DFT results

La2GeI2 in C2/m
functional: MACE-MPA-0+D3(BJ) (machine-learned potential)
cell volume per atom: 36.1 Å^3/atom
observed: La2GeI2 (P-3m1): volume 37.29 Å³/atom (diffraction)